formula & space group & case & theory & result & expt. \\
\hline
GaSb & P3m1, No. 156 & Hᵢ× defect, simulation box of 36 atoms & r2SCAN meta-GGA & maximum change in position of a host atom 1.060 Å & - \\
CaIrO3-type NaMgF₃ & - & - & r2SCAN meta-GGA & ΔH_f -3.47 eV atom⁻¹ & NaMgF3 (Pnma): formation enthalpy = -1702 kJ/mol (powder, 298 K, precipitation calorimetry) \\